1. vacancy-ordered layered perovskite Cs3Bi2Br9: r2SCANh mean atomic volume 39.6 Å^3/atom; vs lab value: volume = 38.79 Å³/atom (diffraction)
2. double perovskite Sr2YNbO6: BLYP ε∞ 4.48
3. defect chalcopyrite HgIn2Te4 in I-4, on the r2SCAN+rVV10 structure: DD-RSH-CAM with spin-orbit coupling calculated bandgap 1.19 eV; vs lab value: band gap = 0.86 eV
4. SrCu2O2 in I4_1/amd: MS2 enthalpy of formation -1.36 eV/atom
5. CoBr2 in P-3m1, r2SCAN+U+rVV10 relaxed structure: G0W0@r2SCAN calculated direct band gap 2.97 eV; vs lab value: CoBr2 (P-3m1): band gap = 3.0 eV (film, 1 layer, scanning tunnelling spectroscopy)
6. α-PbAlO(BO3): rev-vdW-DF2 mean atomic volume 11.6 Å^3/atom; vs lab value: volume = 11.33 Å³/atom (diffraction)
7. Cs2TeI6 in Fm-3m: HSE06+D3 unit cell dimension a 11.491 angstrom; vs lab value: a = 11.7 Å (K2PtCl6 type, X-ray powder diffraction)
8. Sc5Ge3 in P63/mcm: revTPSS mean atomic volume 19.8 Å^3/atom
9. Cs in Im-3m: hybrid DFT (HSE06) (remark: from a calculation that gave no moduli) elastic stiffness constant C11 2.2 GPa, elastic stiffness constant C12 1.9 GPa, elastic stiffness constant C13 1.9 GPa, elastic stiffness constant C33 2.2 GPa, elastic stiffness constant C44 1.4 GPa, elastic stiffness constant C66 1.4 GPa; vs lab value: C11 = 2.47 GPa (bcc), C12 = 2.06 GPa (cubic, single crystal, 78 K), C44 = 1.48 GPa (bcc, single crystal, 78 K)
10. beta1-Ni3Si: rev-vdW-DF2 bulk modulus 221 GPa
11. CeNi2Al3 in P6/mmm: DFT (PBEsol) magnetic moment per atom 0.00 μ_B/atom
12. rock-salt PbTe: vdW-DF3-opt2 bulk modulus 43 GPa; vs lab value: bulk modulus = 39.8 GPa
13. bixbyite Y2O3: revTPSS calculated bandgap 4.15 eV; vs lab value: band gap = 5.5 eV (bixbyite)
14. wurtzite MgTe: RPBE mean atomic volume 35.7 Å^3/atom; vs lab value: volume = 33.00 Å³/atom (diffraction)
15. orthorhombic TmFeO3: hybrid DFT (HSE06) (remark: 4f levels left out) calculated bandgap 3.67 eV
16. tetragonal RbH2PO4: hybrid DFT (HSE06) enthalpy of formation -1.89 eV/atom; vs lab value: formation enthalpy = -1569.7 kJ/mol (298 K)